Pd2AlI (space group I4/mmm); rev-vdW-DF2; mass density: 7.17 g/cc; formation energy ΔEcp relative to the most competing phases: 74 meV/atom; Fermi-level density of states: 0.18 per eV per atom
Rb2PbGeCl6 (space group Pc); r²SCAN; heat of formation: -1.60 eV/atom
ThP2Se6 (space group P42/m), temperature: 300; Boltzmann equation in PET-MAD, on a structure that the potential relaxed and DFT didn't; mean LTC at 300 K (phonon Boltzmann equation, machine-learned force field): 1.13 W/m-K; κL along the highest-κL direction (BTE, MLIP, 300 K): 1.35 W/m-K; LTC in the most thermally resistive direction at 300 K from the phonon Boltzmann equation with MLIP force constants: 1.03 W/m-K; ratio of maximum to minimum directional lattice thermal conductivity at 300 K from the Boltzmann transport equation with a machine learning interatomic potential: 1.31; Tr(κL)/3 of the isotope-pure crystal at 300 K from the phonon Boltzmann equation with an ML interatomic potential: 1.14 W/m-K; average phonon linewidth-to-frequency ratio at 300 K from the Boltzmann transport equation with a machine-learned interatomic potential: 1.8 %
Ca3Zr2TiO9 (space group Pnma); r²SCAN; heat of formation: -3.53 eV/atom
NaBiBr2F2 (space group Pmma); PBE+D3; magnetic moment per atom: 0.00 μB/atom
BaMg2 (space group Fd-3m); r2SCAN+rVV10; formation energy ΔEcp relative to the most competing phases: 16 meV/atom; Fermi-level density of states: 1.25 per eV per atom
Cs3CuGe4 (space group Pmmn); r²SCAN; heat of formation: -0.26 eV/atom
BaSr3Pd (space group Pm-3m); r²SCAN; minimum plasma frequency over polarization directions: 2.65 eV; α_sol (flat surface): 43 %; plasmonic FOM (−Re ε/Im ε) at 633 nm: 0.41; reflectance (633 nm): 53 %; visible light transmission (VLT) at 10 nm film thickness: 48 %; reflectance difference between polarizations at 633 nm: 0 points
lead(II) bromide (space group Fm-3m); r²SCAN; calculated Eg^dir: 3.38 eV; vs lab value: PbBr2 (Pnma): band gap = 4.23 eV (from exciton spectrum)
LiRaBr3 (space group I4/mcm); r2SCAN+rVV10; static εr: 12.3
YMgRh4 (space group F-43m); r2SCAN with the coupling to phonons; γ (r2SCAN): 13.33 mJ/(mol K²)
ScRhAl5 (space group P4/mmm); r²SCAN; electron-phonon resistivity at 300 K: 12.2 micro-ohm cm
ordered Sr0.5Ca0.5Cu2As2 (space group P4mm); r2SCAN, for the best-conducting or the mean polarisation (remark: above a zero of ε1 at 1.98 eV that is too damped to count); Epl of the lowest plasmon mode (best-conducting or average polarization): 15.06 eV
Na2Au (space group I4/mmm); GGA-PBE; volume per atom: 24.4 Å3/atom; vs lab value: Na2Au (I4/mcm): volume = 25.31 Å³/atom (diffraction)
Al(HF2)F2 (space group Cccm); r²SCAN (remark: without LO-TO splitting); highest-frequency Γ mode without LO–TO splitting: 1578 1/cm
PbCuScS3 (space group C2/m); r²SCAN; magnetic moment per atom: 0.00 μB/atom
Li9Al3B16 (space group R-3m); r²SCAN; heat of formation: -0.17 eV/atom
Zr2N (space group P42/mnm); r²SCAN; mass density: 6.74 g/cc; formation energy ΔEcp relative to the most competing phases: -34 meV/atom; atomisation energy per atom: 6.77 eV/atom; Fermi-level density of states: 0.44 per eV per atom
TlCrSnS4 (space group Pm); r2SCAN+rVV10; conduction-band effective mass: 0.62 m0
PbPt2Te3 (space group P3m1); r2SCAN with spin-orbit coupling; r2SCAN mean spin splitting at EF: 146 meV
InBr (space group Cmcm); r2SCAN+rVV10; conduction-band density of states effective mass: 0.39 m0; m*e along the lightest axis: 0.15 m0; electron effective mass in the heaviest direction: 0.39 m0; CB to CB+1 separation ΔE at the CBM k-point: 1.48 eV; m*_DOS,h: 0.57 m0; minimum eigenvalue of the hole effective-mass tensor: 0.16 m0
CuGa2Se3I (space group Cm); r2SCAN+rVV10 with independent particles and HSE06's gap; ε∞ (IPA): 6.92; spread in the absorption edge across light polarizations: 0.48 eV; theoretical maximum solar cell efficiency for a film 500 nm thick: 23.6 %; absorption coefficient at 589 nm: 2.54 per μm
LiMgVO4 (space group Cmcm); r²SCAN; volume per atom: 11.4 Å3/atom; vs lab value: volume = 10.80 Å³/atom (293 K, diffraction)
ThCoIr2Si2 (space group Cmmm); r²SCAN; volume per atom: 15.7 Å3/atom